Simulation summary

At the GGA-PBEsol level, the (11-20) surface of Ga3AsSb2 [P3m1] (4.2 Å film) shows an electron affinity of 3.88 eV.
At the HSE06+D3(BJ) level, 4H-SnS2 [P6_3mc] shows a computed energy gap of 1.94 eV. In the lab, it shows a band gap of 2.22 eV (4-layer polytype, optical absorption).
According to MACE-MPA-0 (machine-learned potential), the point defect Al_Mg (site 2 of 2) in ordered Cd0.25Mg0.75O [P-4m2] (1 out of 12) has a substitution energy E_sub of -1.03 eV.
According to PET-OMat-S (machine-learned potential), intermetallic TaFe3 [Fm-3m] has a volume per atom of 12.9 Å3/atom.
At the PBEsol+D3(BJ) level, the point defect V_As^0 in ordered AlAs0.5P0.5 [P-4m2] (vs. pure elements, 32 atoms/cell) (remark: doubtful: it includes the strain energy of another functional's geometry) shows a formation energy E_f of 4.14 eV.
According to SevenNet-l3i5 (machine-learned potential), a sheet of BiCrS2Br2 [Pmm2] (1 layer) (remark: doubtful: it includes the strain energy of another functional's geometry) has an E_f of -0.64 eV atom⁻¹.
At the PBE0@PBE level, a (110) surface slab of indium arsenide (InAs) (thickness of about 11 Å, with substitution of the outermost As by Sb) shows an electron affinity of 3.58 eV.
At the GGA-PBEsol level, the point defect Pb_Al in AlGa3N2P2 [P3m1] (1 out of 4) (remark: doubtful) shows a net spin magnetisation per cell of 0.313 μB and a maximum spin magnetic moment on a single atom of 0.055 μB.
According to r2SCAN meta-GGA, the point defect N_O in barium zirconium titanium oxide (Ba2ZrTiO6) [Fm-3m] (1 out of 24) has a cell parameter a of 8.206 angstrom, an average distance from the impurity site to the 2 nearest atoms of 2.079 angstrom and a per-atom volume change ΔV/V0 of 0.557 %.
At the PBE+D3(BJ) level, SnTiS3Se [P3m1] shows a cell parameter a of 3.554 angstrom and a lattice parameter c of 11.72 angstrom.
At the EAM (force field) level, intermetallic PdNi4 [C2/m] shows a VRH shear modulus G of 62.18 GPa, a VRH-averaged elastic modulus E of 165.2 GPa, an isotropic Poisson ratio (VRH) of 0.328, a speed of sound (longitudinal, polycrystalline) of 5.032 km/s, a polycrystalline shear wave velocity of 2.544 km/s and an elastic Debye temperature θD of 373.0 K.
According to LAK, a 2D sheet of MoWTeS3 (remark: doubtful) has an electron affinity of 3.25 eV.
According to GGA-PBE, a neutral Te vacancy (site 3 of 3) in WMoSeTe3 [P3m1] (24-atom cell, from the pure elements) (remark: doubtful: it includes the strain energy of another functional's geometry) has a formation energy E_f of 2.10 eV.
According to HSE06@PBE, a 2D sheet of MoSeTe [R3m] (3 layers thick) (remark: doubtful) has a valence band maximum below the vacuum level of 5.46 eV.
At the r2SCAN meta-GGA level, the (110) surface of antifluorite Rb2Se [Fm-3m] (17.2 Å film) shows a surface formation energy of 0.24 J m⁻².
According to GGA-PBE, CdPbSnS3 [Pm] has a volume per atom of 25.4 Å3/atom.
According to GGA-PBEsol, lanthanum nickel silicide (LaNiSi) [I4_1md] has a computed energy gap of 0.00 eV. Experiment gives it a band gap of 0 eV (a metal, no gap).
According to rev-vdW-DF2, TlSbO2 [P4mm] (at a (001) biaxial strain of -2.25%, indices referred to the ordered structure's axes) has a computed widest band gap in the vicinity of the Fermi level of 1.138 eV and a computed occupied-unoccupied gap of 1.138 eV.
According to PET-MAD-S 1.6 (machine-learned potential), Sn4Si3Ge5 [Cm] has an E_f of 0.08 eV atom⁻¹.
At the PET-OMAD-S (machine-learned potential) level, the (1 0 0) surface of ordered Al0.5Ga0.5As [P-4m2] (14.3 Å thin film) shows a surface formation energy of 0.71 J m⁻².
At the DFT-LDA level, a 2D sheet of molybdenum telluride (MoTe2) shows a valence band maximum below the vacuum level of 5.15 eV.
At the GGA-PBEsol level, the point defect B_N in zirconium molybdenum nitride (ZrMoN2) [P-6m2] (1 out of 18) shows a substitution energy E_sub of 0.90 eV.
At the GGA-PBEsol level, the (10-10) surface of Mg2ZnO3 [P-3m1] (10.3 Å film) shows a vacuum work function of 4.00 eV.
According to MACE-MPA-0 (machine-learned potential), the point defect V_Mg^0 (site 1 of 2) in ordered Mg0.75Zn0.25O [R-3m] (vs. pure elements, 32 atoms/cell) has a formation energy E_f of 6.42 eV.